{"compound": "Cs2AgInCl6 double perovskite", "space_group": "Fm-3m", "method": "MACE-MPA-0 (machine-learned potential)", "V/N [Å^3/atom]": 31, "observed": "volume = 28.68 Å³/atom (213 K, diffraction)"}
{"compound": "LuScTe2BrCl", "space_group": "Pmm2", "method": "HSE06+D3", "V/N [Å^3/atom]": 32}
{"compound": "Sc2AsSe", "space_group": "Pmmn", "method": "DFT-PBEsol", "V/N [Å^3/atom]": 20}
{"compound": "TiRuRhAl", "space_group": "F-43m", "method": "DFT-PBEsol", "V/N [Å^3/atom]": 14}